DFT results

We ran PET-OMat-S (machine-learned potential) on SrIn2P2 (P6_3/mmc, hexagonal) and found that its mean lattice thermal conductivity at 300 K is 5.590 W/(m K), its lattice thermal conductivity across the c axis at 300 K is 5.985 W/(m K), its lattice thermal conductivity along the c axis at 300 K is 4.801 W/(m K) and its mean lattice thermal conductivity at 300 K with a single isotope of each element is 5.607 W/(m K). When CdSnGeZnO4 (Pm, monoclinic) is calculated with r2SCAN meta-GGA, the static dielectric constant is 17. We ran vdW-DF-cx on TiWMoSi6 (Fmm2, orthorhombic) (remark: doubtful: it includes the strain energy of another functional's geometry) and found that its formation energy is -0.5 eV per atom. We ran SevenNet-0+D3(BJ) (machine-learned potential) on ZrAs2O6F2 (P-3m1, trigonal) (at the lattice parameters of ZrP2O6F2) (remark: without LO-TO splitting) and found that its highest zone-center phonon is 1029 cm⁻¹. When Zr2VRe (R-3m, rhombohedral) is calculated with HSEsol, the density of states within about 0.4 eV of the Fermi level is 0.427 states/eV per atom and the largest spin moment on one atom is 2.632 μB. We ran r2SCAN+rVV10 on InSnSe3 (P-31m, trigonal) (remark: doubtful: it includes the strain energy of another functional's geometry) and found that its formation energy is -0.5 eV per atom. When In4SbPBi2 (I-4, tetragonal) is calculated with MACE-MPA-0 (machine-learned potential), the lowest optical phonon at the zone centre (negative if imaginary) is 34.97 cm⁻¹. We ran PET-MAD-S 1.6 (machine-learned potential) on Sn5HgSe6 (C2/m, monoclinic) (remark: without LO-TO splitting) and found that its highest zone-center phonon is 136 cm⁻¹. When Zr8Pt2AgAu (I4/mmm, tetragonal) ((100) in-plane biaxial strain of -0.8%) is calculated with EAM (force field), the lowest optical phonon at the zone centre (negative if imaginary) is 49.92 cm⁻¹. We ran GGA-PBEsol on HgBe4Se2Te3 (R3m, rhombohedral) (remark: without LO-TO splitting) and found that its highest zone-center phonon is 518 cm⁻¹. We ran DFT-LDA on CaInO6I (P312, trigonal) and found that its computed band gap is 2.2 eV. When BaRh2P2 (I4/mmm, tetragonal) is calculated with HISS, the computed band gap is 0.0 eV. Experimentally, it has a band gap of 0 eV (a metal, no gap).